First-principles data

Experiment gives VSe (P63/mmc) a volume of 16.59 Å³/atom (diffraction). At the DFT (r2SCAN) level, VSe (P63/mmc) shows a volume of 18 Å³/atom. According to DFT (r2SCAN), the (230) surface of monoclinic Cu2ZnSiSeS3 (Pc, no. 7) (remark: may be polar) has a surface energy of 0.5 J/m2. At the DFT (r2SCAN) level, hexagonal nickel germanide (Ni5Ge2) (P63cm, no. 185) shows a shear modulus of 49 GPa and a Young's modulus of 136 GPa. According to DFT (r2SCAN), SmZn (Pm-3m) has a shear modulus of 29 GPa and a Young's modulus of 74 GPa. At the r2SCANh level, triclinic lutetium magnesium aluminum nitride (LuMg24Al15N32) (P1, no. 1) shows a formation energy of -1.1 eV/atom. At the DFT (r2SCAN) level, hexagonal strontium cobalt iodide (Sr2Co2I) (P63/mmc, no. 194) shows a formation energy of -0.5 eV/atom. According to hybrid DFT (HSE06), cubic thallium aluminum nitride (TlAl31N32) (P-43m, no. 215) has a theoretical band gap of 4.4 eV. According to DFT (r2SCAN), orthorhombic scandium iridium sulfide (Sc7Ir2S2) (Imm2, no. 44) has a volume of 19 Å³/atom. According to DFT (r2SCAN), cubic TiTaRu2 intermetallic (Fm-3m, no. 225) has a formation energy of -0.6 eV/atom. According to DFT (r2SCAN), the (111) surface of monoclinic palladium silicide (Pd5Si2) (C2/c, no. 15) (remark: on (111), next to Pd) has a barrier to splitting adsorbed H2 in r2SCAN of 0.43 eV, an energy of H2's fragments side by side in r2SCAN of -0.28 eV and a transition-state energy for splitting H2 in r2SCAN of -0.01 eV. At the DFT (r2SCAN) level, Sr3Au11 (Immm) shows a theoretical band gap of 0.0 eV. According to DFT (r2SCAN), the (11-21) surface of SrCaP2 (P-62m) (remark: may be polar) has a surface energy of 0.9 J/m2. At the DFT (r2SCAN) level, hexagonal Zr3Ti2Al3 intermetallic (P63/mcm, no. 193) shows a formation energy of -0.4 eV/atom. According to r2SCAN+U, tetragonal zinc manganese iron oxide (Zn3MnFe8O16) (P-4m2, no. 115) has a shear modulus of 72 GPa and a Young's modulus of 192 GPa. At the learned potential, on a structure that it relaxed and DFT didn't level, the (0001) surface of hexagonal tungsten nickel phosphide (WNiP2) (P63/mmc, no. 194) shows an adsorption energy of CO by a learned potential, on a structure that it relaxed and DFT didn't of -1.77 eV. According to DFT (r2SCAN), CdAs2O6 (P-31m) has a shear modulus of 70 GPa and a Young's modulus of 181 GPa. According to DFT (r2SCAN), orthorhombic titanium nickel phosphide (Ti4Ni2P3) (Amm2, no. 38) has a net magnetic moment of 0.0 μB/atom. At the the study of a defect (r2SCAN, against HSE06's band edges) level, Pb on Y's site in YSc3O6 (Ia-3) shows a defect's formation energy in mid-gap, under the growth that favours it of 1.05 eV. According to DFT (r2SCAN), triclinic zinc ultraphosphate (ZnP4O11) (P-1, no. 2) has an elongation of the equilibrium shape of 1.096, a flatness of the equilibrium shape of 1.15, a share of the equilibrium shape on its main form of face of 21 %, a mean surface energy of the equilibrium shape of 0.68 J/m², a formation energy of a 5 nm particle of -2.107 eV per atom and a sphericity of the equilibrium shape of 0.89. According to r2SCAN+U ΔSCF, scaled to measurement, rhombohedral LaHBrF (R-3m, no. 166) has an estimated energy of Ce³⁺'s lowest 4f-5d absorption of 4.18 eV. At the the study of adsorption in HSE06+D4 (starting from r2SCAN's structures) level, the (130) surface of β-tungsten monoboride (Cmcm, no. 63) shows an adsorption energy of O by HSE06+D4 of -1.318 eV. In experiments on CdS (P63mc), the bulk modulus is 62.7 GPa (wurtzite). At the r2SCAN+rVV10 level, wurtzite CdS (P63mc) shows a bulk modulus of 63 GPa. At the r2SCAN+U level, the (111) surface of orthorhombic vanadium(III) oxide (V2O3) (Ibca, no. 73) shows an adsorption energy of NH3 on a metal or metalloid ion of -1.10 eV. At the DFT (r2SCAN) level, tetragonal ZrZn2Ga intermetallic (P4/mmm, no. 123) shows a shear modulus of 75 GPa and a Young's modulus of 184 GPa. At the r2SCAN+U level, pyrochlore gadolinium ruthenate shows a shear modulus of 95 GPa and a Young's modulus of 248 GPa. Experimentally, CoNbO4 (C2/m) has a volume of 11.76 Å³/atom (diffraction). According to DFT (r2SCAN), CoNbO4 (I41md) has a volume of 10 Å³/atom. At the DFT (r2SCAN) level, cubic palladium mercury phosphide (Pd20Hg3P6) (Fm-3m, no. 225) shows a formation energy of -0.5 eV/atom. At the DFT (r2SCAN) level, the (100) surface of monoclinic Sc2GeTe4 (C2/m, no. 12) shows a surface energy of 0.1 J/m2. At the DFT (r2SCAN) level, the (100) surface of ZnAl2O4 spinel (Fd-3m) (remark: may be polar) shows a surface energy of 2.3 J/m2. According to r2SCAN+rVV10, a neutral Al vacancy in HgAl2Te4 (I-4) (Al-rich) has a formation energy of 2.9 eV. At the r2SCAN+rVV10 level, the (10-17) surface of rhombohedral Pb5Te4Se (R-3m, no. 166) shows a surface energy of 0.4 J/m2. Experiment gives BaTeO3 (P21/m) a smallest direct gap of 3.8 eV (powder, diffuse reflectance). At the hybrid DFT (HSE06) level, monoclinic barium tellurite (BaTeO3) (P21/m, no. 11) shows a theoretical least direct gap of 3.89 eV, a density of 5.50 g/cm³ and an energy above competing phases of -28 meV/atom.